Simulation summary

Crystal & Symmetry & Case & Functional & Remark & Result & experiment \\
\hline
sulvanite-type Cu3TaS4 & P-43m & - & r2SCAN+rVV10 & - & computed minimum direct band gap 2.502 eV & - \\
In3GaP3As & Amm2 & - & PBE & - & E_f -0.3 eV atom⁻¹ & - \\
Pb2SnTiO6 (lead tin titanium oxide) & No. 99 & - & mBJ & - & CBM effective mass 0.51 m₀ & - \\
TaVO5 (tantalum vanadium oxide) & No. 11 & +2.4% (001) biaxial strain & PET-OMAD-S+D3(BJ) (machine-learned potential) & - & average volume per atom 12 A^3/atom & unstrained TaVO5 (Pnma): volume 16.19 Å³/atom (diffraction) \\
TiNb2CN2 & P3m1 & -2.4% uniaxial strain along [11-20] & r2SCAN & - & DOS within ~0.2 eV of E_F 0.416 states/eV per atom; strain energy per atom 6.527 meV per atom; axial stress under uniaxial loading (tensile positive) -8.895 GPa & - \\
TiSSe & - & nanosheet, uniaxially strained in-plane by +2.4%, normal to a shortest lattice vector, remaining dimensions unchanged & revPBE & - & work function 5.4 eV & - \\
ordered TiPtSi0.5Ge0.5 & No. 115 & uniaxial strain ∥ [100]: -3.6%, transverse dimensions constant & r2SCAN & - & computed energy gap 0.9 eV & - \\
indium monosulfide & No. 140 & - & PBE & - & computed minimum direct band gap 0.372 eV & InS (Pnnm): smallest direct gap 2.45 eV (single crystal, 290 K, electroreflectance) \\
Al2AsN & No. 8 & -1% (010) biaxial strain & r2SCAN & - & longest N bond length in the first coordination shell 2.050 Å; relative change in the (010) interplanar spacing 0.669 % & - \\
Ni3CuAl4 intermetallic & No. 166 & +1% (0001) biaxial strain & PBEsol & - & relative change in the (0001) interplanar spacing -0.457 % & - \\
ordered W0.25Mo0.75S1.25Se0.75 & No. 8 & +2.4% (100) biaxial strain & PBE+D3(BJ) & - & hole eff. mass (directional harmonic avg.) 0.674 m₀; strain energy per atom 16.24 meV per atom; mean in-plane stress σ_∥ (positive = tensile) 5.734 GPa & - \\
BeCd2Se2Te & No. 156 & - & PBEsol & - & hole eff. mass (directional harmonic avg.) 0.226 m₀ & - \\
InAlP2 & R-3m & - & LDA & - & E_f -0.2 eV atom⁻¹ & - \\
ZrTiSi4 & Pmmn & - & PBE & - & average volume per atom 16 A^3/atom & - \\
Mo4AlS8 (molybdenum aluminum sulfide) & No. 216 & - & PBEsol & doubtful & DOS within ~0.4 eV of E_F 0.368 states/eV per atom; spin polarisation of the electronic states near the Fermi level -11.76 % & - \\
Fe2CoPtB2 (iron cobalt platinum boride) & No. 28 & - & PBEsol & - & magnetization M 0.8 Bohr magnetons per atom & - \\
GeSi2O6 & No. 5 & +0.5% axial strain in the [010] direction & PBE & - & a-axis lattice constant 8.802 Å; b lattice parameter 5.029 Å; unit cell dimension c 5.572 Å; mass density 3.027 g/cc; mean nearest-neighbour (NN) spacing 1.645 Å; shortest bond length from O to its first coordination sphere 1.627 Å & - \\
ordered ZnGe0.5Si0.5N2 & No. 4 & - & PBEsol & - & computed energy gap 2.7 eV & - \\
Sr2CaHf2O7 (strontium calcium hafnium oxide) & No. 107 & - & PBE & - & mass density 6.469 g/cc; mean nearest-neighbour (NN) spacing 2.172 Å; a-axis lattice constant 4.121 Å; unit cell dimension c 20.68 Å; ⟨d_NN⟩ (Hf site, 6-fold coordination) 2.068 Å & - \\
TiWTe8 (titanium tungsten telluride) & No. 89 & - & PET-MAD-S 1.6 (machine-learned potential) & - & average volume per atom 30 A^3/atom & - \\
diamond-cubic Si & Fd-3m & at 1.5 GPa & PBE & - & average volume per atom 20 A^3/atom & Si (Fd-3m) at ambient pressure: volume 20.02 Å³/atom (diffraction) \\
ordered Al0.75Ga0.25P & No. 8 & - & GW (G0W0@PBE) & - & computed minimum direct band gap 2.565 eV & - \\
HfPtSe2Te2 & No. 10 & P = 2 GPa & PBE & - & DOS within ~0.2 eV of E_F 0.258 states/eV per atom & - \\
C15 HfNi2 & - & - & PBEsol & - & average volume per atom 13 A^3/atom & volume 13.72 Å³/atom (diffraction) \\